Comparing methods with experiment: bulk modulus

tetragonal MgSiO3 garnet. In the lab it is 167 GPa (majorite), 166 GPa (majorite, tetragonal garnet, polycrystal, adiabatic, Brillouin scattering), 161 GPa (tetragonal garnet, powder, isothermal, pressure derivative assumed 4, static compression) and 154 GPa (garnet). Calculations give 164 GPa with r2SCAN.

Se (P3121). Measurements give 9.1 GPa (hexagonal, 298 K), 9.097 GPa, 8.3 GPa (298 K) and 9.27 GPa (hexagonal, piston displacement). Calculations give 29.05 GPa with PBEsol, 39.52 GPa with LDA and 19.53 GPa with PBE+D3.

Zn4Si2O7(OH)2·H2O (Imm2). Experiment gives 74.2 GPa (hemimorphite, single crystal, 298 K, adiabatic, Hashin-Shtrikman average from single-crystal moduli, Brillouin spectroscopy), 74 GPa (orthorhombic hemimorphite, Brillouin spectroscopy) and 70 GPa (hemimorphite, isothermal, Birch-Murnaghan fit with pressure derivative fixed at 4, X-ray diffraction). Calculations give 85.4 GPa with MS2, 83.9 GPa with HSE06 and 86 GPa with RPA, on the r2SCAN structure.

antiferroelectric orthorhombic PbHfO3. Experiment gives 142 GPa (orthorhombic perovskite). Calculations give 118 GPa with PBE, 128 GPa with HSE06 and 129 GPa with PBE0.

X2-Y2SiO5 (C2/c). In the lab it is 108 GPa (X2, ceramic). Calculations give 99 GPa with r2SCAN and 93 GPa with r2SCAN+rVV10.

PdH (Fm-3m). Measurements give 187 GPa (polycrystal, X-ray diffraction in a diamond anvil cell). Calculations give 220 GPa with LDA, 188 GPa with HSE06 and 175 GPa with PBE.

NiCO3 (R-3c). Measurements give 131 GPa (calcite structure, powder, 300 K, high-pressure energy-dispersive XRD). Calculations give 146 GPa with r2SCAN+U and 147 GPa with r2SCAN.

CeRhAs (Pnma). In the lab it is 70 GPa (250 K, synchrotron powder XRD in a diamond anvil cell to 2.5 GPa). Calculations give 105 GPa with r2SCAN, 110 GPa with LDA and 100 GPa with PBEsol.

AlAsO4 (P3121). Measurements give 36 GPa (trigonal). Calculations give 35 GPa with r2SCAN and 38 GPa with r2SCAN+rVV10.

Ba2GdCu3O7 (Pmmm). Experiment gives 155 GPa (powder, oxygen content 7-δ, high-pressure X-ray diffraction). Calculations give 121 GPa with r2SCAN+U and 127 GPa with r2SCAN.

greenockite (CdS). Experiment gives 60.7 GPa (greenockite, single crystal, 298 K, adiabatic, constant electric field), 59 GPa, 62 GPa and 61.4 GPa (hexagonal, single crystal, 293 K, Reuss value from single-crystal elastic constants). Calculations give 53.53 GPa with PBE, 61.59 GPa with PBEsol and 67.01 GPa with LDA.

BiTeBr (P3m1). Experiment gives 22 GPa (ordered layered BiTeI-type, P3m1, powder, 300 K, high-pressure X-ray diffraction). Calculations give 22 GPa with r2SCAN+rVV10 and 20 GPa with r2SCAN+D4.

farringtonite Mg3(PO4)2 (P21/c). Measurements give 81.6 GPa (chopinite (Mg-sarcopside), Mg3(PO4)2-II, powder, 300 K, synchrotron energy-dispersive XRD). Calculations give 85 GPa with r2SCAN+rVV10 and 82 GPa with r2SCAN.

LaPtGe (I41md). Experiment gives 144 GPa (tetragonal, non-centrosymmetric ordered alpha-ThSi2 type, 300 K, high-pressure synchrotron powder XRD). Calculations give 111 GPa with PBEsol and 108 GPa with r2SCAN.

NbSe2 (P63/mmc). Measurements give 41 GPa. Calculations give 44 GPa with PBEsol.

Cl (Cmce). Measurements give 11.7 GPa (solid, pressure derivative assumed 5.2, diamond-anvil XRD), 13.1 GPa (solid) and 14.2 GPa (solid). Calculations give 12.3 GPa with r2SCAN+rVV10.